Simulation summary

* Ti4Fe3Cu [Im-3m, no. 229]: r2SCAN calculated density 6.40 g/cm³, cohesion energy 4.74 eV atom⁻¹, Fermi-level density of states 0.782 per eV per atom
* ScB2 [Fd-3m, no. 227]: r2SCAN average volume per atom 9.5 A^3/atom; vs observed: ScB2 (P6/mmm): volume = 10.08 Å³/atom (diffraction)